Computed values

vdW-DF3-opt1 predicts that cubic AgAuSn [F-43m] has a V/N of 22.1 Å³/atom.
LDA gives orthorhombic vanadium disilicide (VSi2) [Pnma] a V/N of 13.0 Å³/atom. In the lab, VSi2 (P6422) shows a volume of 12.82 Å³/atom (diffraction).
MACE-MPA-0 (machine-learned potential) gives trigonal Al4N2AsSb [P3m1] (external pressure of 10 GPa) a V/N of 14.8 Å³/atom.
rev-vdW-DF2 predicts that trigonal Sn2PtS6 [P-3m1] has a V/N of 21.4 Å³/atom.
LDA predicts that orthorhombic Re5Fe3 [Cmmm] has a V/N of 12.7 Å³/atom.
r²SCAN predicts that tetragonal Mg2SnSiN4 [I-42m] has a V/N of 12.1 Å³/atom.
vdW-DF-cx predicts that orthorhombic YCoAlGa [Cmc21] has a V/N of 17.1 Å³/atom.
vdW-DF-cx gives ZrTe [P-6m2] a V/N of 24.0 Å³/atom. In experiments on ZrTe (P-6m2), the volume is 23.68 Å³/atom (diffraction).
r²SCAN+D3(BJ) gives trigonal In3Se2S [P3m1] a V/N of 28.4 Å³/atom.
PBEsol gives orthorhombic BT2 (BaTi2O5) [Pnma] (+1.6% [010] uniaxial strain) a V/N of 13.6 Å³/atom. In experiments on unstrained BaTi2O5 (C2), the volume is 12.70 Å³/atom (293 K, diffraction).
rev-vdW-DF2 gives trigonal SnIn4S7 [P-3m1] a V/N of 22.8 Å³/atom.
vdW-DF2 gives Ag6AsPS6 [R3] (at 1 GPa) a V/N of 24.0 Å³/atom.